DFT results

When Se5 Te1 Zr3 (#157) is calculated with HSE06+D3(BJ), the theoretical smallest direct gap is 1.308 eV.
When Al5 As1 Sb4 (#160) is calculated with GGA-PBEsol, the bulk modulus is 56 GPa.
When Mo1 N1 (#194) (ε$_{biax}$ = -1.2% in the (10$\bar{1}$0) plane) is calculated with PET-OMAD-S (machine-learned potential), the lowest optical phonon at the zone centre (negative if imaginary) is 120.1 cm⁻¹.
When Mo2 S2 Se4 W1 (#8) is calculated with GFN1-xTB (tight binding) (remark: without LO-TO splitting), the highest zone-center phonon is 379 cm-1.
We ran HSE on Hg1 S6 Se1 Zn6 (#160) and found that its theoretical smallest direct gap is 1.911 eV.
When As2 In3 Li1 Te2 (#115) is calculated with PET-OMat-S (machine-learned potential), the elastic constant C44 is 17.23 GPa, the Poisson's ratio (Hill average) is 0.289, the longitudinal speed of sound in a polycrystal is 3.306 km/s, the transverse speed of sound in a polycrystal is 1.802 km/s and the elastic Debye temperature is 189.1 K.
We ran r2SCAN-L on Al1 Ga1 Ti1 (#129) (remark: doubtful: it includes the strain energy of another functional's geometry) and found that its formation energy is -0.3 eV/atom.
When Ca1 Cl1 N1 Sr1 (#160) is calculated with r2SCAN+D4, the static dielectric constant is 13.
When Mg2 Se4 Te1 Zn3 (#44) (8 GPa) is calculated with r²SCAN, the volume is 23 Å³/atom.
We ran r2SCAN+D4 on RbCaSbI6 (P312) and found that its volume is 47 Å³/atom.
When Cu1 Ge1 La1 (#187) is calculated with DFT-LDA, the formation energy is -0.7 eV/atom.
When Li1 Pd2 Pt1 (#123) is calculated with PET-MAD-S 1.6 (machine-learned potential), the bulk modulus is 143 GPa.
When Cd4 S1 Se1 Te2 (#25) is calculated with r2SCAN+rVV10, the density is 6.654 g/cm³, the mean distance to the nearest neighbour is 2.715 Å, the lattice constant a is 4.255 Å, the lattice constant b is 11.12 Å, the lattice constant c is 4.302 Å and the mean distance from the Cd site to its first shell of neighbours is 2.756 Å.
We ran GGA-PBEsol on half-Heusler LiMgSb (#216) and found that its shear modulus (Hill average) is 26.67 GPa, its Young's modulus (Hill average) is 65.15 GPa, its elastic constant C11 is 68.66 GPa, its elastic constant C12 is 24.20 GPa and its elastic constant C44 is 30.11 GPa.
Measurements on In1 N1 (P63mc) find a volume of 15.39 Å³/atom (diffraction). We ran AM05 on In1 N1 (#187) and found that its volume is 13 Å³/atom.
We ran HSE on Al1 Co1 Ir1 Ta1 (#47) (in the unit cell of TaRuIrAl) (remark: doubtful) and found that its lowest optical phonon at the zone centre (negative if imaginary) is 85.62 cm⁻¹.